DFT results

Within r2SCAN+rVV10, cadmium fluoride in R-3m is found to have a bulk elastic modulus of 55 GPa. In the lab, CdF2 (fluorite, Fm-3m) shows a bulk modulus of 100.53 GPa (295 K, isothermal, ultrasonic pulse).
Within r2SCAN meta-GGA, Li4PtHgGe2 in R3m is found to have a bulk elastic modulus of 68 GPa.
α-PbF2 in Pnma was studied in r2SCAN meta-GGA, where its bulk elastic modulus equals 52 GPa. Experimentally, it has a bulk modulus of 47 GPa (cotunnite type, orthorhombic, high-pressure synchrotron powder XRD).
Tl2PtS2 in Pbam was studied in r2SCAN+rVV10, where its bulk elastic modulus equals 51 GPa.
Os2TaGa in Fm-3m was studied in DFT (PBE), where its bulk elastic modulus equals 270 GPa.
ReCoOs2Ir4 in P4/nmm was studied in r2SCAN meta-GGA, where its bulk elastic modulus equals 352 GPa.
Within r2SCAN meta-GGA, LiLuPb in P6_3/mmc is found to have a bulk elastic modulus of 56 GPa.
NaAuS in P4_2/ncm was studied in DFT (PBE), where its bulk elastic modulus equals 31 GPa.
Tl3GeTe3 in P-1 (spin-restricted) was studied in r2SCAN+rVV10, where its bulk elastic modulus equals 20 GPa.
Within r2SCAN meta-GGA, Li4CdN2 in Immm is found to have a bulk elastic modulus of 46 GPa.
TmPd2Pb in Fm-3m was studied in DFT (PBE), where its bulk elastic modulus equals 96 GPa.
SrLaZnInSe5 in Cmc2_1 was studied in r2SCAN+rVV10, where its bulk elastic modulus equals 60 GPa.
gadolinium arsenate in Cmcm was studied in r2SCAN+rVV10, where its bulk elastic modulus equals 111 GPa.
LiRuB in Fdd2 was studied in r2SCAN meta-GGA, where its bulk elastic modulus equals 134 GPa.
Within r2SCAN meta-GGA, GdCo3Al2 in P6/mmm is found to have a bulk elastic modulus of 125 GPa.
CaMn3V4O12 in C2/m was studied in r2SCAN+U, where its bulk elastic modulus equals 211 GPa.
GdIr4Zn in Cmmm was studied in r2SCAN meta-GGA, where its bulk elastic modulus equals 208 GPa.
Ra2CdAs2 in Ibam was studied in r2SCAN+rVV10, where its bulk elastic modulus equals 39 GPa.
Within r2SCAN meta-GGA, thortveitite-type scandium pyrogermanate is found to have a bulk elastic modulus of 155 GPa.
LiIrB in Fddd (spin-restricted) was studied in r2SCAN meta-GGA, where its bulk elastic modulus equals 173 GPa.
ZnZrTa2O8 in P2 was studied in r2SCAN meta-GGA, where its bulk elastic modulus equals 178 GPa.
Ti5Be2B4 in Immm was studied in r2SCAN meta-GGA, where its bulk elastic modulus equals 171 GPa.
Gd2Mg3Al in R-3m was studied in r2SCAN meta-GGA, where its bulk elastic modulus equals 50 GPa.
Within r2SCAN meta-GGA, NiZnSi in F-43m is found to have a bulk elastic modulus of 142 GPa.